Computed values

When manganese metatitanate-I is calculated with LAK (remark: without LO-TO splitting), the top zone-centre optical mode is 667 1/cm. In experiments on it, the highest zone-centre phonon is 684 cm⁻¹ (ilmenite, ceramic, 300 K, Raman spectroscopy). We ran BEEF-vdW on IrSi3 [P63mc] and found that its atomic volume is 15.9 Å³ per atom. When IrSi3 (P63mc) is measured, the volume is 13.57 Å³/atom (diffraction). We ran PBE+D3 on Cu2MnIn [Fm-3m] and found that its spin magnetic moment of Mn is 3.54 Bohr magnetons. When K2Mo3O10 [C2/c] is calculated with revPBE+D3 (remark: of the electrons alone, at long wavelengths), the refractive index is 1.79 and the linear birefringence is 0.105.